{"compound": "Fe7Pt", "space_group": "Pmmm", "method": "rVV10", "net magnetization [μ_B/atom]": 2.28}
{"compound": "Ni3InSnS2", "space_group": "R-3m", "method": "r2SCAN+SOC", "density of states N(E) averaged over approximately EF ± 0.2 eV [states/eV per atom]": 0.445}
{"compound": "beta-As2Te3", "space_group": "R-3m", "system": "+2.4% uniaxial strain along [0001]", "method": "SCAN+rVV10", "V/N [Å³ per atom]": 28.1, "observed": "unstrained As2Te3 (C2/m): volume 28.35 Å³/atom (300 K, diffraction)"}
{"compound": "FeCoNi6", "space_group": "Pmm2", "method": "DFT-PBEsol", "formation energy [eV/atom]": -0.03}
{"compound": "In2SnTe", "space_group": "I-42d", "method": "SevenNet-l3i5 (machine-learned potential)", "formation energy [eV/atom]": -0.15}
{"compound": "Be3Hg3SeTe5", "space_group": "P3m1", "system": "+2% axial strain in the [0001] direction", "method": "DFT-PBEsol", "V/N [Å³ per atom]": 27.3}
{"compound": "BaBi2", "space_group": "Cmcm", "method": "BLYP", "V/N [Å³ per atom]": 41.7}
{"compound": "TiIr2", "space_group": "I41/amd", "method": "DFT-r2SCAN", "V/N [Å³ per atom]": 14.6}